{"formula": "Al4NP2Sb", "sg": "P3m1", "xc": "HSE06 hybrid DFT", "atomic volume [Å3/atom]": 19.6}
{"formula": "Mg2YSi2", "sg": "I4/mmm", "xc": "PET-MAD-S 1.6 (machine-learned potential)", "atomic volume [Å3/atom]": 20.2}
{"formula": "YRuZn2", "sg": "I4/mmm", "xc": "rev-vdW-DF2", "atomic volume [Å3/atom]": 16.8}
{"formula": "B2 RhGa", "sg": "Pm-3m", "xc": "DFT (PBEsol)", "atomic volume [Å3/atom]": 13.4, "experiment": "volume = 13.55 Å³/atom (diffraction)"}
{"formula": "ordered In0.25Al0.75As", "sg": "Pmm2", "xc": "SevenNet-l3i5 (machine-learned potential)", "atomic volume [Å3/atom]": 25.1}
{"formula": "TiRh2", "sg": "P2/m", "xc": "r²SCAN+rVV10", "atomic volume [Å3/atom]": 14.1}
{"formula": "Pb7S3Se4", "sg": "R3m", "xc": "PBEsol0", "atomic volume [Å3/atom]": 27.2}
{"formula": "Mg2Cd2STe3", "sg": "Pmm2", "xc": "PBEsol0+SOC", "atomic volume [Å3/atom]": 30.6}
{"formula": "rutile SnO2", "sg": "P42/mnm", "case": "+0.75% biaxial strain in the (100) plane", "xc": "PBEsol+D3(BJ)-ATM+SOC", "atomic volume [Å3/atom]": 12.1, "experiment": "unstrained SnO2 (P42/mnm): volume = 11.92 Å³/atom (diffraction)"}
{"formula": "Pb3Sn2S2Se3", "sg": "R3m", "xc": "HSE06 hybrid DFT", "atomic volume [Å3/atom]": 27.6}
{"formula": "B2 VRu", "sg": "Pm-3m", "case": "+3% (110) biaxial strain", "xc": "MS1", "atomic volume [Å3/atom]": 13.7, "experiment": "unstrained VRu (Pm-3m): volume = 13.50 Å³/atom (diffraction)"}
{"formula": "discandium carbide", "sg": "P-3m1", "case": "+0.5% (0001) biaxial strain", "xc": "PET-OMat-S (machine-learned potential)", "atomic volume [Å3/atom]": 18.2}
{"formula": "cubic BAs", "sg": "F-43m", "case": "-1.5% uniaxial strain along [001]", "xc": "r²SCAN+D3(BJ)-ATM", "atomic volume [Å3/atom]": 13.4, "experiment": "unstrained BAs (F-43m): volume = 13.63 Å³/atom (diffraction)"}
{"formula": "In4Al2NAs5", "sg": "Pm", "xc": "DFT (PBEsol)", "atomic volume [Å3/atom]": 23.9}
{"formula": "SrGa2", "sg": "I41/amd", "xc": "r2SCAN meta-GGA", "atomic volume [Å3/atom]": 25.1}
{"formula": "Y2LuAlO6", "sg": "R-3", "case": "+1% biaxial strain in the (10-10) plane", "xc": "DFT (PBEsol)", "atomic volume [Å3/atom]": 12.2}